Simulation summary

DFT (PBEsol) predicts that cubic LaAlO3 (Pm-3m) (remark: doubtful: it includes the strain energy of another functional's geometry) has an enthalpy of formation of -3.5 eV atom⁻¹. When La2Al2O6 (R-3c) is measured, the formation enthalpy is -3588 kJ/mol (298 K).
DFT (PBE) gives rhombohedral elemental antimony (R-3m) (under 8 GPa) a ⟨v_F⟩ of 6.875 10⁵ m/s.
MACE-MPA-0 (machine-learned potential) predicts that ThB6 (Pm-3m) (+1.6% biaxial strain in the (001) plane) has a volume per atom of 10 Å³/atom. As measured, unstrained ThB6 (Pm-3m) has a volume of 9.80 Å³/atom (diffraction).
DFT-LDA predicts that RbMgF3 (Pm-3m) has a volume per atom of 13 Å³/atom.
DFT (PBEsol) predicts that ordered Mg0.75Cd0.25O (Pm-3m) (ε_biax = +2% in the (001) plane) has a ρ of 4.757 g/cc, a ⟨d_NN⟩ of 2.165 Å, a d_min(O–first shell) of 2.165 Å, a longest O bond length in the first coordination shell of 2.242 Å and a relative change in the (001) interplanar spacing of -1.496 %.
rVV10+U predicts that KLaSn2O6 (P4/mmm) (remark: doubtful) has a directionally averaged hole effective mass (harmonic mean) of 2.016 m₀.
DFT (PBEsol) gives Rb4TiPtH12 (P-3m1) an electron effective mass m* of 3.72 m₀.
PBE+D3(BJ) gives Ti2N2ClBr (Pmm2) a lowest zone-center optical phonon frequency (negative if imaginary) of 78.25 cm⁻¹.
DFT (PBEsol) predicts that ZrNb2CN2 (I4/mmm) has an a-axis lattice constant of 3.171 Å, a unit cell dimension c of 13.32 Å, a ρ of 7.862 g/cc, a ⟨d_NN⟩ of 2.198 Å, a d_min(N–first shell) of 2.234 Å and a longest N bond length in the first coordination shell of 2.267 Å.
r2SCAN meta-GGA gives galena (lead monosulfide) (Fm-3m) (under 2 GPa) a volume per atom of 26 Å³/atom. Experiment gives PbS (Fm-3m) at ambient pressure a volume of 25.91 Å³/atom (150 K, diffraction).
MACE-MPA-0 (machine-learned potential) gives SrSc2NbO6 (Pmc21) an enthalpy of formation of -3.1 eV atom⁻¹.
DFT-LDA gives InGa6YN8 (P-42m) (remark: doubtful: it includes the strain energy of another functional's geometry) an enthalpy of formation of -0.7 eV atom⁻¹.